{"formula": "ReSSe", "sg": "P-6m2, #187", "xc": "LDA", "remark": "doubtful: it includes the strain energy of another functional's geometry", "heat of formation [eV/atom]": -0.3}
{"formula": "LuAlO3 (LuAP)", "sg": "Cm, #8", "xc": "PBE", "heat of formation [eV/atom]": -3.1}
{"formula": "ordered ScIn0.5Ga0.5O3", "sg": "R3, #146", "xc": "HSE06", "calculated band gap [eV]": 5.0}
{"formula": "ScFe12B6", "sg": "R-3m", "xc": "PBE", "maximum site-projected spin moment [μ_B]": 2.130}
{"formula": "CuPt-ordered In0.5Al0.5P", "sg": "R3m, #160", "xc": "GFN1-xTB (tight binding)", "average volume per atom [A^3/atom]": 24}
{"formula": "NbWSe4", "case": "2D slab", "xc": "r2SCAN", "remark": "doubtful: it includes the strain energy of another functional's geometry", "heat of formation [eV/atom]": -0.8}
{"formula": "SnSi2O6", "sg": "C2, #5", "xc": "r2SCAN", "calculated band gap [eV]": 4.0}
{"formula": "ZrTiMo2Si4", "sg": "Pmm2", "case": "+2% uniaxial strain along [001], other dimensions held", "xc": "r2SCAN", "average nearest-neighbour interatomic distance [Å]": 2.580, "shortest bond length from Mo to its first coordination sphere [Å]": 2.504, "maximum first-shell bond length around molybdenum [Å]": 2.600}
{"formula": "corundum-type Ti2O3", "sg": "R-3c", "case": "+1.5% uniaxial strain along [0001], other dimensions held", "xc": "LDA", "remark": "doubtful", "density of electronic states g(E) within roughly 0.2 eV on either side of the Fermi level [states/eV per atom]": 0.448}
{"formula": "TaC (tantalum carbide)", "sg": "F-43m, #216", "xc": "PBE", "average volume per atom [A^3/atom]": 14, "measured": "TaC (Fm-3m): volume = 11.04 Å³/atom (diffraction)"}
{"formula": "ordered Cd0.5Zn0.5S0.75Te0.25", "sg": "P3m1, #156", "xc": "optB88-vdW", "heat of formation [eV/atom]": -0.7}
{"formula": "TiHf2NbO8", "sg": "Pmmm, #47", "case": "(100) biaxial strain, ε = -1.2%", "xc": "PBEsol", "magnetization M [μB/atom]": 0.0}
{"formula": "AuPtAl4", "sg": "Cccm, #66", "xc": "PET-OMat-S (machine-learned potential)", "average volume per atom [A^3/atom]": 17}
{"formula": "ZnO (zinc oxide)", "sg": "F-43m, #216", "case": "(111) biaxial strain, ε = +1%", "xc": "HSE06@PBE", "calculated smallest direct gap [eV]": 2.291, "measured": "unstrained ZnO (zinc blende, F-43m): band gap = 3.27 eV"}
{"formula": "Y2Ge2Te5", "sg": "P-3m1, #164", "case": "P-3m1-ordered, unlike-pair fraction 43%", "xc": "rVV10", "heat of formation [eV/atom]": -0.8}
{"formula": "PdTa2S3Se3", "case": "2D slab, uniaxial ΔL/L0 = +2.4% along the in-plane direction orthogonal to a shortest lattice vector", "xc": "PBEsol", "remark": "doubtful", "electron work function [eV]": 5.5}
{"formula": "Na3Au", "sg": "Fm-3m, #225", "xc": "r2SCAN", "remark": "without LO-TO splitting", "highest optical phonon frequency at Γ [cm-1]": 171}
{"formula": "L12 Ni3Fe", "sg": "Pm-3m, #221", "case": "+3% (001) biaxial strain, out-of-plane dimension fixed", "xc": "LDA", "density of electronic states g(E) within roughly 0.2 eV on either side of the Fermi level [states/eV per atom]": 0.838, "spin polarization near the Fermi level [%]": -60.20, "maximum site-projected spin moment [μ_B]": 2.821, "measured": "unstrained Ni3Fe (Pm-3m): ordered moment = 2.75 μB (for Fe, neutron diffraction)"}
{"formula": "Zr3VC2N2", "sg": "R3m", "xc": "PET-OMAD-S (machine-learned potential)", "remark": "without LO-TO splitting", "highest optical phonon frequency at Γ [cm-1]": 648}
{"formula": "K4CuAlF8", "sg": "C2/m, #12", "case": "(001) biaxial strain, ε = -1%", "xc": "PBEsol", "calculated smallest direct gap [eV]": 1.736}
{"formula": "BN (boron nitride)", "sg": "P-6m2, #187", "xc": "optB88-vdW", "c33 [GPa]": 40.39, "c44 [GPa]": 5.97}
{"formula": "NaGe2N3", "sg": "Cmc21, #36", "case": "-2.25% uniaxial deformation along [010], cell otherwise fixed", "xc": "PBE", "lowest Γ-point phonon frequency excluding acoustic modes (imaginary reported as negative) [cm-1]": 144.6, "mean electronic dielectric constant ε∞": 5.089, "mean long-wavelength refractive index": 2.256}
{"formula": "Sc3GaO6", "sg": "R3, #146", "case": "under uniaxial strain of +2.4% in the [1-100] direction", "xc": "LDA", "E(ε) − E(0) [meV per atom]": 4.190, "applied uniaxial stress (σ > 0 for tension) [GPa]": 5.327}
{"formula": "C40 chromium disilicide", "case": "+2.4% uniaxial deformation along [0001], cell otherwise fixed", "xc": "optB88-vdW", "mh* (harmonic average over directions) [m_0]": 1.178, "measured": "unstrained CrSi2 (C40, P6222): hole mass = 3.2 m_e (density-of-states)"}